Q: What does HSE06+D3(BJ) give for TiTeSe₄ (space group C2/m)?
A: The calculated smallest direct gap is 0.280 eV.

Task: estimate the sX-LDA result for zinc-blende CdTe (space group F-43m).
Answer: calculated smallest direct gap 1.180 eV
In the lab, CdTe (F-43m) shows a band gap of 1.44 eV.

Task: estimate the HSE06 result for MoSiGe (space group P3₂12) (+1.5% biaxial strain in the (0001) plane).
Answer: calculated smallest direct gap 0.846 eV, energy relative to the unstrained cell 7.439 meV/atom and mean in-plane stress, positive in tension 5.503 GPa

Task: estimate the PBEsol result for HfPt₃S₈ (space group P3̄m1) (+3% biaxial strain in the (0001) plane).
Answer: calculated smallest direct gap 0.863 eV